Compound, Space group, System, experiment, Method, Remark, Result
W2ScSi2, P4/mbm, -, -, DFT (PBEsol), -, ΔEf -0.34 eV atom⁻¹
TaSn2Se4Te2, C2/m, "under biaxial strain of +1% in the (001) plane, other dimensions fixed", -, r2SCAN+D3(BJ), -, min. optical phonon freq. at Γ (imag. as negative) -60.56 cm-1
SnAlAuS4, I-4, -, -, SCAN+rVV10, -, hole eff. mass (directional harmonic avg.) 0.467 m_0
PbHgS2, P-4m2, -, -, N12, doubtful: the cell is unstable against strain in DFT, single-crystal elastic constant C11 58.16 GPa; single-crystal elastic constant C12 32.75 GPa; single-crystal elastic constant C13 41.56 GPa; single-crystal elastic constant C33 55.94 GPa; single-crystal elastic constant C44 -15.40 GPa
GaB4P4Sb, I-4, -, -, MS-B86bl, -, atomic volume 14.4 Å3/atom
beta-cristobalite-type germanium dioxide, I-42d, -, "GeO2 (rutile, P42/mnm): highest zone-centre phonon 870 cm⁻¹ (single crystal, nonpolarized backscattering Raman)", r2SCAN meta-GGA, without LO-TO splitting, top zone-centre optical mode 931 cm-1
Mo2CP, P63/mmc, -, -, r2SCAN meta-GGA, -, ΔEf -0.21 eV atom⁻¹
SnInAg, Ima2, -, -, DFT-LDA, -, density of states N(E) averaged over approximately EF ± 0.2 eV 0.417 states/eV per atom
SrPtH4, Immm, -, -, DFT (PBEsol), -, bulk elastic modulus 44 GPa
Zn2Hg2Se3Te, Cm, "biaxial ε∥ = +1.2%, (001) plane", -, r2SCAN meta-GGA, without LO-TO splitting, top zone-centre optical mode 205 cm-1
CuLiAuPSe4, I-4, -, -, r2SCAN+SOC, -, calculated Eg 0.67 eV
Ca2BN2H, R-3m, -, -, TASK, -, calculated smallest direct gap 4.978 eV
BiAlO3, C2/m, "biaxial ε∥ = +2%, (001) plane", -, HSE06 hybrid DFT, -, longest O–neighbour distance in the first coordination sphere 2.076 Å; lattice strain perpendicular to the (001) planes -1.604 %
Cu2PtHf, P4/mmm, -, -, MS2, -, density of states N(E) averaged over approximately EF ± 0.2 eV 0.910 states/eV per atom; mean Fermi speed 3.212 10⁵ m/s
Al2GaInSb2As2, Cm, -, -, HSE06 hybrid DFT, -, density of states N(E) averaged over approximately EF ± 0.4 eV 0.346 states/eV per atom
Ni4Cr, I4/m, -, -, HSE06 hybrid DFT, -, density of states N(E) averaged over approximately EF ± 0.4 eV 0.655 states/eV per atom
YInLi2Se4, P2/m, -, -, r2SCAN+D3(BJ), -, hole eff. mass (directional harmonic avg.) 0.578 m_0
3R-WS2, R3m, -, "WS2 (P63/mmc): thermal conductivity 2.9 W/(m K) (along c, 295 K, frequency-domain thermoreflectance)", r2SCAN+rVV10, doubtful, c-axis lattice thermal conductivity at room temperature 2.712 W m⁻¹ K⁻¹
AlPtSr, P-62m, -, -, HSE06 hybrid DFT, -, bulk elastic modulus 74 GPa
Al2CuAgSe4, I-42m, -, -, HISS+SOC, -, atomic volume 23.0 Å3/atom
CuY2La, P4mm, -, -, WC, -, atomic volume 26.6 Å3/atom
Ru3Ta, P63/mmc, -, -, r2SCAN meta-GGA, -, lattice parameter along the a axis 5.555 Å; unit-cell parameter c 4.349 Å; theoretical density 13.84 g/cm^3; average nearest-neighbor distance 2.701 Å
LaBa3, I4/mmm, -, -, DFT (PBEsol), -, ΔEf 0.16 eV atom⁻¹
Pb4SrBaTe6, C2/m, -, -, DFT (PBEsol), without LO-TO splitting, top zone-centre optical mode 147 cm-1
Ta2VMoGa2, P-4m2, -, -, PET-OMat-S (machine-learned potential), -, min. optical phonon freq. at Γ (imag. as negative) 69.25 cm-1
GaLa2Si, Pmc21, -, -, DFT (PBEsol), -, θD from elastic constants 257.5 K
AlGaIn2As4, P3m1, -, -, BEEF-vdW, -, ΔEf -0.28 eV atom⁻¹
In4GaAs3N2, Imm2, -, -, PET-OMat-S (machine-learned potential), -, bulk elastic modulus 69 GPa
CoYSi, P4/nmm, -, -, DFT (PBEsol), -, magnetic moment per atom 0.04 μB per atom
Si3GeTe4I4, P1, "biaxial ε∥ = -0.75%, (010) plane", -, r2SCAN+D3(BJ), -, atomic volume 35.5 Å3/atom
TaMoW2, P2/m, -, -, SG4, -, density of states N(E) averaged over approximately EF ± 0.2 eV 0.373 states/eV per atom; mean Fermi speed 7.551 10⁵ m/s
ZnCu2I2Cl2, Cmm2, -, -, DFT-LDA, -, ΔEf -0.72 eV atom⁻¹